First-principles data

Compound	Symmetry	System	Functional	Volume [Å³/atom]	measured
K2CaC2O6	R-3m	-1.5% biaxial strain in the (0001) plane	LDA	12.6	unstrained K2CaC2O6 (R-3m): volume = 13.83 Å³/atom (diffraction)
Sr₂CaTi₃O₉	P4/mmm	-	r²SCAN+D3(BJ)-ATM	11.7	-